DFT results

formula & symmetry & case & theory & theoretical E$_g$ [eV] & measured \\
\hline
BiAlS3 & P21/m & - & hybrid DFT (HSE06) & 2.18 & - \\
K$_2$NaBi & P6$_3$/mmc & -2% biaxial strain in the (0001) plane & DFT (PBEsol) & 0.00 & - \\
ferroelectric orthorhombic zirconia & - & +3.6% shear strain between [001] and [010] & TASK & 5.06 & ZrO2 (phase not stated): band gap 5.8 eV (gate oxide) \\
Ga$_2$AlPAs$_2$ & Cm & - & hybrid DFT (HSE06) & 2.09 & - \\
Pd$_5$AuCu$_2$ & I4/mmm & - & rMS-RPBEl & 0.00 & - \\
AgPt$_2$Zn & I$\bar{4}$m2 & on the lattice of RhPt2Zn & HSE03 & 0.00 & - \\
ZnInPTe & R3m & - & DFT (PBEsol) & 0.49 & - \\
Ag$_3$In$_2$GaTe$_6$ & C2 & - & r2SCAN+D3(BJ) & 0.26 & - \\
ordered SnS$_{0.25}$Se$_{0.25}$Te$_{0.5}$ & R3m, no. 160 & - & DFT (LDA) & 0.26 & - \\
InNbO$_4$ (indium niobate) & P2/c & - & GW (G₀W₀@r2SCAN) & 4.83 & - \\
Be4GeSn & R-3m & - & hybrid DFT (HSE06) & 0.00 & - \\
L10 NiPt & - & - & HSEsol & 0.00 & Pt0.5Ni0.5 (alloy, disordered fcc, Fm-3m): band gap 0 eV (a metal, no gap) \\
TaNbC$_2$ & R3m & - & HSE12 & 0.00 & - \\
TiSe$_2$ (titanium diselenide) & P4$_2$/mnm & - & DFT (LDA) & 0.00 & TiSe2 (P-3m1): band gap 0.07 eV \\
LuTlS$_2$ & R$\bar{3}$m & - & HSE03 & 1.61 & - \\
Au$_2$HfCl$_2$Br$_4$ & C2/m & on the lattice of Tl2HfCl2Br4 & DD-r2SCANH & 3.04 & - \\